Calculated properties

orthorhombic Cu3Fe5Gd2Li2 in Pmmm by PBE+U => volume 15 Å³/atom
orthorhombic Ru2BaGe2 in Fddd, external pressure of 4.5 GPa by r2SCAN => volume 21 Å³/atom
trigonal W2TaSe4Te2 in P3m1 by rVV10 => volume 24 Å³/atom
rhombohedral CdHgSTe in R3m, +2% (0001) biaxial strain by PET-OMat-S (machine-learned potential) => volume 32 Å³/atom
monoclinic NbMgSr2O6 in C2/m, +1.5% (001) biaxial strain by r2SCAN => volume 13 Å³/atom
CoSi2 in I4/mcm by OFR2 => volume 12 Å³/atom; vs experiment: CoSi2 (Fm-3m): volume = 12.87 Å³/atom (diffraction)
RuGe in C2/m, +2% uniaxial strain along [001] by PET-OMAD-S (machine-learned potential) => volume 15 Å³/atom
monoclinic Ti5S4Se6 in C2/m by rev-vdW-DF2 => volume 20 Å³/atom
Ruddlesden–Popper Co2La3O7 by r2SCAN => volume 12 Å³/atom
orthorhombic RhRu in Pmma by PET-OMat-S (machine-learned potential) => volume 14 Å³/atom
rhombohedral WSc6O12 in R-3, external pressure of 4.5 GPa by PBEsol => volume 11 Å³/atom; vs experiment: WSc6O12 (R-3) at ambient pressure: volume = 11.64 Å³/atom (diffraction)
tetragonal Ga2ZnCo9 in P4/mmm, external pressure of 4 GPa by PET-OMat-S (machine-learned potential) => volume 11 Å³/atom